Computed values

DFT (PBEsol) predicts that monoclinic InBiS$_2$ (space group No. 12) has a lattice constant a of 16.93 Å, a lattice parameter b of 3.727 Å, a lattice parameter c of 6.447 Å, a crystallographic density D$_x$ of 6.383 g/cm^3, an average nearest-neighbour interatomic distance of 2.624 Å and a lattice angle β of the conventional cell of 97.18 °.
r2SCAN meta-GGA predicts that W3MoGe2Si6 (space group Pm) (+3% uniaxial strain along [010]) has a lattice constant a of 4.546 Å, a lattice parameter b of 4.719 Å, a lattice parameter c of 7.905 Å, a crystallographic density D$_x$ of 9.412 g/cm^3, an average nearest-neighbour interatomic distance of 2.581 Å and a min. Mo–1NN distance of 2.589 Å.
r2SCAN meta-GGA gives rhombohedral CaB$_2$GeO$_6$ (space group No. 148) a lattice constant a of 4.718 Å, a lattice parameter c of 15.65 Å, a crystallographic density D$_x$ of 3.804 g/cm^3 and an average nearest-neighbour interatomic distance of 1.529 Å.
HSE06 hybrid DFT gives trigonal LaLiCdAs$_2$ (space group No. 156) ((0001) plane strained biaxially by +1.5%) a lattice constant a of 4.471 Å, a lattice parameter c of 7.062 Å, a crystallographic density D$_x$ of 5.544 g/cm^3, an average nearest-neighbour interatomic distance of 2.776 Å, a min. Li–1NN distance of 2.729 Å and a longest Li bond length in the first coordination shell of 3.135 Å.
r2SCAN meta-GGA predicts that tetragonal BaYPdNiO$_5$ (space group No. 99) has a lattice constant a of 3.904 Å, a lattice parameter c of 7.605 Å, a crystallographic density D$_x$ of 6.752 g/cm^3, an average nearest-neighbour interatomic distance of 2.095 Å, a min. Ba–1NN distance of 2.762 Å and a longest Ba bond length in the first coordination shell of 2.992 Å.
r²SCAN+D3(BJ) predicts that C6H8N2O2 (space group P21/c) (at 2 GPa) has a lattice constant a of 3.714 Å, a lattice parameter b of 8.695 Å, a lattice parameter c of 8.653 Å, a crystallographic density D$_x$ of 1.693 g/cm^3, an average nearest-neighbour interatomic distance of 1.161 Å and a min. N–1NN distance of 1.285 Å. Experimentally, C6H8N2O2 (P21/c) has a = 3.997, b = 8.918, c = 8.925 Å (single crystal, 173 K, single-crystal X-ray diffraction, on the paper's own axes).
r2SCAN meta-GGA predicts that cubic Pd$_3$Ga$_7$ (space group No. 229) has a lattice constant a of 8.782 Å, a crystallographic density D$_x$ of 7.916 g/cm^3 and an average nearest-neighbour interatomic distance of 2.580 Å. In experiments on it, a = 8.76 Å (Ir3Sn7 type).
HSE06+D3 predicts that monoclinic In$_2$Al$_5$GaTe$_4$S$_4$ (space group No. 8) ((100) plane strained biaxially by +3.6%) has a lattice constant a of 33.47 Å, a lattice parameter b of 4.011 Å, a lattice parameter c of 6.945 Å, a crystallographic density D$_x$ of 3.906 g/cm^3, an average nearest-neighbour interatomic distance of 2.543 Å and a min. Ga–1NN distance of 2.491 Å.
r2SCAN meta-GGA predicts that monoclinic Zr$_4$RuSi$_4$ (space group No. 12) has a lattice constant a of 9.875 Å, a lattice parameter b of 3.810 Å, a lattice parameter c of 8.696 Å, a crystallographic density D$_x$ of 6.220 g/cm^3, an average nearest-neighbour interatomic distance of 2.558 Å and a lattice angle β of the conventional cell of 109.3 °.
HSE06 hybrid DFT gives trigonal Ba$_2$SnTe$_3$ (space group No. 164) a lattice constant a of 4.826 Å, a lattice parameter c of 11.84 Å, a crystallographic density D$_x$ of 5.399 g/cm^3 and an average nearest-neighbour interatomic distance of 3.381 Å.
r²SCAN+D3(BJ) predicts that trigonal GaAs$_5$Se$_6$Te$_3$ (space group No. 156) ((0001) plane strained biaxially by +1.5%) has a lattice constant a of 3.916 Å, a lattice parameter c of 27.75 Å, a crystallographic density D$_x$ of 5.862 g/cm^3, an average nearest-neighbour interatomic distance of 2.699 Å, a min. Te–1NN distance of 2.937 Å and a longest Te bond length in the first coordination shell of 2.963 Å.
r2SCAN meta-GGA predicts that orthorhombic CoCu$_4$Al$_7$ (space group No. 35) (at p = 4 GPa) has a lattice constant a of 4.604 Å, a lattice parameter b of 8.270 Å, a lattice parameter c of 8.414 Å, a crystallographic density D$_x$ of 5.204 g/cm^3, an average nearest-neighbour interatomic distance of 2.384 Å and a min. Cu–1NN distance of 2.302 Å.
DFT (PBEsol) predicts that monoclinic MgZnSSe (space group No. 6) ((001) plane strained biaxially by +0.8%) has a lattice constant a of 5.710 Å, a lattice parameter b of 4.012 Å, a lattice parameter c of 7.922 Å, a crystallographic density D$_x$ of 3.673 g/cm^3, an average nearest-neighbour interatomic distance of 2.400 Å and a min. Mg–1NN distance of 2.437 Å.
DFT (PBEsol) predicts that Ni2GeSi (space group P4/nmm) has a lattice constant a of 3.182 Å, a lattice parameter c of 9.535 Å, a crystallographic density D$_x$ of 7.502 g/cm^3, an average nearest-neighbour interatomic distance of 2.324 Å, a min. Ge–1NN distance of 2.392 Å and a longest Ge bond length in the first coordination shell of 2.774 Å.
HSE06+D3 predicts that RuO4 (space group C2/c) has a lattice constant a of 9.401 Å, a lattice parameter b of 4.516 Å, a lattice parameter c of 8.626 Å, a crystallographic density D$_x$ of 3.347 g/cm^3, an average nearest-neighbour interatomic distance of 1.670 Å and a lattice angle β of the conventional cell of 116.6 °. Experiment gives it a density of 3.29 g/cm³ (monoclinic, 298 K).
HSE06+D3 gives CSe (space group Pnma) (at 1 GPa) (remark: doubtful: two programs disagree under rev-vdW-DF2) a lattice constant a of 7.983 Å and a lattice parameter c of 4.098 Å.
DFT (PBEsol) predicts that rhombohedral GeRhF$_6$ (space group No. 148) has a lattice constant a of 5.050 Å, a lattice parameter c of 13.60 Å, a crystallographic density D$_x$ of 4.801 g/cm^3 and an average nearest-neighbour interatomic distance of 1.864 Å.
r2SCAN meta-GGA predicts that orthorhombic V$_2$Pt$_3$ (space group No. 71) (at p = 6 GPa) has a lattice constant a of 2.691 Å, a lattice parameter b of 3.801 Å, a lattice parameter c of 13.71 Å, a crystallographic density D$_x$ of 16.27 g/cm^3, an average nearest-neighbour interatomic distance of 2.648 Å and a min. Pt–1NN distance of 2.641 Å.
r2SCAN meta-GGA gives tetragonal BaIrPb (space group No. 129) (at p = 8 GPa) a lattice constant a of 4.511 Å, a lattice parameter c of 7.584 Å, a crystallographic density D$_x$ of 11.55 g/cm^3, an average nearest-neighbour interatomic distance of 2.923 Å, a min. Pb–1NN distance of 2.722 Å and a longest Pb bond length in the first coordination shell of 2.722 Å.
r2SCAN meta-GGA predicts that AuAgSn4 (space group I-4m2) has a lattice constant a of 5.714 Å, a lattice parameter c of 8.915 Å, a crystallographic density D$_x$ of 8.895 g/cm^3 and an average nearest-neighbour interatomic distance of 2.805 Å.
r2SCAN meta-GGA gives Zr2Nb2Ta4SiGe3 (space group I4mm) a lattice constant a of 5.371 Å, a lattice parameter c of 14.79 Å, a crystallographic density D$_x$ of 10.42 g/cm^3, an average nearest-neighbour interatomic distance of 2.717 Å, a min. Ge–1NN distance of 2.711 Å and a longest Ge bond length in the first coordination shell of 2.783 Å.
r2SCAN meta-GGA gives orthorhombic Ti$_3$HfC$_4$ (space group No. 65) ((001) plane strained biaxially by -3%) a lattice constant a of 6.057 Å, a lattice parameter b of 8.565 Å, a lattice parameter c of 3.179 Å, a crystallographic density D$_x$ of 7.455 g/cm^3, an average nearest-neighbour interatomic distance of 2.131 Å and a min. C–1NN distance of 2.097 Å.
r2SCAN meta-GGA predicts that Zn3Sb2 (space group C2/m) (+1.2% biaxial strain in the (010) plane) has a lattice constant a of 16.71 Å, a lattice parameter b of 4.410 Å, a lattice parameter c of 7.714 Å, a crystallographic density D$_x$ of 5.658 g/cm^3, an average nearest-neighbour interatomic distance of 2.581 Å and a min. Sb–1NN distance of 2.585 Å. In the lab, unstrained Zn3Sb2 (orthorhombic) shows a density of 6.33 g/cm³.
r2SCAN meta-GGA gives monoclinic ZnCdHg$_4$S$_2$Se$_4$ (space group No. 8) ((100) plane strained biaxially by +4.5%) a lattice constant a of 6.990 Å, a lattice parameter b of 13.33 Å, a lattice parameter c of 7.243 Å, a crystallographic density D$_x$ of 6.694 g/cm^3, an average nearest-neighbour interatomic distance of 2.550 Å and a min. S–1NN distance of 2.353 Å.
DFT (PBEsol) predicts that tetragonal MnNiAg$_6$ (space group No. 139) (at p = 12 GPa) has a lattice constant a of 5.475 Å, a lattice parameter c of 7.723 Å, a crystallographic density D$_x$ of 10.91 g/cm^3, an average nearest-neighbour interatomic distance of 2.734 Å and a mean Ag-site bond distance (CN = 12) of 2.735 Å.
r²SCAN+D3(BJ) gives monoclinic CuInBr$_4$ (space group No. 12) ((100) plane strained biaxially by -1.2%) a lattice constant a of 12.75 Å, a lattice parameter b of 3.833 Å, a lattice parameter c of 6.557 Å, a crystallographic density D$_x$ of 5.240 g/cm^3, an average nearest-neighbour interatomic distance of 2.646 Å and a min. Cu–1NN distance of 2.651 Å.
DFT (PBEsol) predicts that tetragonal Rh$_6$CuNiAl$_4$ (space group No. 139) ((001) plane strained biaxially by +2.4%) has a lattice constant a of 4.290 Å, a lattice parameter c of 17.21 Å, a crystallographic density D$_x$ of 8.889 g/cm^3, an average nearest-neighbour interatomic distance of 2.566 Å, a min. Al–1NN distance of 2.551 Å and a longest Al bond length in the first coordination shell of 3.034 Å.
HSE06+D3 gives orthorhombic C$_2$Cl$_4$N$_3$P (space group No. 63) (at p = 1 GPa) a lattice constant a of 6.974 Å, a lattice parameter b of 12.70 Å, a lattice parameter c of 8.496 Å, a crystallographic density D$_x$ of 2.108 g/cm^3, an average nearest-neighbour interatomic distance of 1.550 Å and a min. N–1NN distance of 1.303 Å.
HSE06 hybrid DFT predicts that rhombohedral In$_6$AlAs$_6$P (space group No. 160) has a lattice constant a of 4.248 Å, a lattice parameter c of 72.86 Å, a crystallographic density D$_x$ of 5.234 g/cm^3, an average nearest-neighbour interatomic distance of 2.574 Å, a min. As–1NN distance of 2.555 Å and a longest As bond length in the first coordination shell of 2.649 Å.
r²SCAN+D3(BJ) predicts that monoclinic Hg$_3$Bi$_2$S$_2$Cl$_8$ (space group No. 12) ((100) plane strained biaxially by -0.8%) has a lattice constant a of 13.09 Å, a lattice parameter b of 7.367 Å, a lattice parameter c of 9.216 Å, a crystallographic density D$_x$ of 5.733 g/cm^3, an average nearest-neighbour interatomic distance of 2.585 Å and a min. Hg–1NN distance of 2.398 Å. Measurements on Hg3Bi2S2Cl8 (C2/m) find a = 12.938, b = 7.383, c = 9.261 Å (on the paper's own axes). Measurements on unstrained Hg3Bi2S2Cl8 (monoclinic) find a density of 5.744 g/cm³ (X-ray density).
r2SCAN meta-GGA gives tetragonal Zr$_2$MoSi$_2$ (space group No. 127) a lattice constant a of 6.714 Å, a lattice parameter c of 3.799 Å, a crystallographic density D$_x$ of 6.487 g/cm^3 and an average nearest-neighbour interatomic distance of 2.564 Å.
r2SCAN meta-GGA gives In3GaAs4 (space group I4/mmm) a lattice constant a of 5.617 Å, a lattice parameter c of 11.20 Å, a crystallographic density D$_x$ of 6.713 g/cm^3, an average nearest-neighbour interatomic distance of 2.744 Å, a min. Ga–1NN distance of 2.649 Å and a longest Ga bond length in the first coordination shell of 2.808 Å.